DFT results

AlB3N2P2 (space group Cm, no. 8) by rev-vdW-DF2 → volume 10.1 Å³/atom
ordered Cd0.75Zn0.25S0.75Se0.25 (space group R3m, no. 160), biaxially strained by +1.6% in the (10-10) plane by DFT-PBEsol → lowest optical phonon at the zone centre (negative if imaginary) 50.83 cm⁻¹
LaCrGe3 (space group P6_3/mmc, no. 194) by MACE-MPA-0 (machine-learned potential) → volume 19.2 Å³/atom; vs measured: volume 19.20 Å³/atom (295 K, diffraction)
CoF3 (space group R-3c, no. 167) by RPBE → density of states within about 0.2 eV of the Fermi level 1.087 states/eV per atom, spin polarisation near the Fermi level -81.44 %, largest spin moment on one atom 3.082 μB; vs measured: ordered moment 4.4 μB (rhombohedral VF3 type, for Co, neutron diffraction)
anti-CdI2-type Ti2O by DFT-PBEsol → density of states within about 0.2 eV of the Fermi level 0.365 states/eV per atom, mean Fermi velocity 3.631 10⁵ m/s, Drude plasma energy (mean over directions) 3.617 eV, Drude plasma energy (along c) 4.661 eV, resistivity times mean free path, ρλ (mean over directions) 16.31 10⁻¹⁶ Ω m², resistivity times mean free path, ρλ (in the basal plane) 22.41 10⁻¹⁶ Ω m²
Mn3B2TiO8 (space group Pmc2_1, no. 26) by PBE+U → largest spin moment on one atom 4.630 μB
Cd5MnS5Se (space group P3m1, no. 156), under an applied pressure of 0.5 GPa by MACE-MPA-0 (machine-learned potential) → volume 26.0 Å³/atom
Hf3Zr2N5 (space group C2/m), -0.8% uniaxial strain along [001] by SevenNet-0 (machine-learned potential) → energy relative to the unstrained cell 0.735 meV/atom, uniaxial stress, positive in tension -2.481 GPa
TiTaC2 (space group R-3m, no. 166), +1.8% [11-20]/[0001] shear strain by DFT-PBEsol → density of states within about 0.2 eV of the Fermi level 0.296 states/eV per atom, mean Fermi velocity 6.770 10⁵ m/s, energy relative to the unstrained cell 2.381 meV/atom, shear stress 4.227 GPa
IrCoSi4 (space group R-3m, no. 166) by DFT-PBE → volume 14.2 Å³/atom
SrTm2Fe6As6 (space group Immm, no. 71) by DFT-PBE → formation energy -0.55 eV/atom
fcc Fe by DFT-PBE (remark: not the ground state; doubtful) → density 8.807 g/cm³, mean distance to the nearest neighbour 2.460 Å; vs measured: density 7.65 g/cm³ (γ, fcc, high-temperature phase)
Ta6AuPd (space group Pm-3) by EAM (force field) (remark: without LO-TO splitting) → highest zone-center phonon frequency 201 cm-1
PdPt3SiGe3 (space group Pm, no. 6), biaxially strained by -0.8% in the (010) plane by DFT-PBE → density of states within about 0.2 eV of the Fermi level 0.267 states/eV per atom, energy relative to the unstrained cell 1.256 meV/atom, mean in-plane stress, positive in tension -1.504 GPa
TiCrS3 (space group R3c, no. 161) by DFT-PBE → net magnetic moment 0.40 μB/atom
CdHgMg2Se4 (space group Pmm2), +4.5% shear strain between [010] and [100] by PET-OMAD-S (machine-learned potential) → energy relative to the unstrained cell 1.386 meV/atom, shear stress 0.358 GPa
ZrMoS5 (space group I4mm), at 6 GPa by GFN1-xTB (tight binding) → density of states within about 0.2 eV of the Fermi level 0.494 states/eV per atom
AuCu2AsSe4 (space group P-42m, no. 111) by PET-MAD-S 1.6 (machine-learned potential) → volume 22.9 Å³/atom
PdNi2 (space group Immm, no. 71), biaxially strained by -2% in the (010) plane by MEAM (force field) → energy relative to the unstrained cell 6.413 meV/atom, mean in-plane stress, positive in tension -4.287 GPa
Ag5InPO6 (space group P312), on the lattice of Ag5InAsO6 by DFT (LDA) → density of states within about 0.4 eV of the Fermi level 0.159 states/eV per atom
K2InBO4 (space group F-43m, no. 216) by DFT-r2SCAN (remark: doubtful) → hole mass (harmonic mean over directions) 3.557 m_e
ordered MgHf0.5Ti0.5O3 (space group P4/mmm, no. 123) by MACE-MPA-0 (machine-learned potential) → volume 12.6 Å³/atom
MoAl2 (space group I4/mmm, no. 139) by DFT-PBEsol → density of states within about 0.2 eV of the Fermi level 0.906 states/eV per atom, mean Fermi velocity 3.076 10⁵ m/s
Sc2CuSiN4 (space group P-6m2, no. 187) by DFT-PBE (remark: doubtful: it includes the strain energy of another functional's geometry) → formation energy -0.68 eV/atom
GaVCGe (space group P3m1, no. 156) by DFT-PBEsol (remark: doubtful) → lattice constant a 3.217 Å, longest distance from C to its first shell of neighbours 2.023 Å
Ge2ZrTiO6 (space group P4mm) by DFT (LDA) → volume 12.6 Å³/atom
NbMo (space group Cmmm, no. 65) by DFT-PBEsol → density of states within about 0.2 eV of the Fermi level 0.634 states/eV per atom, mean Fermi velocity 7.562 10⁵ m/s
MnFeCo3Ni3 (space group R-3m, no. 166) by DFT-PBE (remark: doubtful: it includes the strain energy of another functional's geometry) → formation energy 0.00 eV/atom
ordered AlSb0.5As0.5 (space group R3m, no. 160), biaxially strained by -0.8% in the (0001) plane by DFT-PBE (remark: without LO-TO splitting) → highest zone-center phonon frequency 349 cm-1
h-BN (space group P63/mmc), -2.4% uniaxial strain along [11-20] by DFT-PBE → mean electron effective mass 0.53 m_e
Sr3PbF8 (space group Pm-3m, no. 221) by BLYP → formation energy -3.67 eV/atom
BaTeF6 (space group Fdd2), -1% uniaxial strain along [010] by HSE06@PBE → computed smallest direct gap 7.161 eV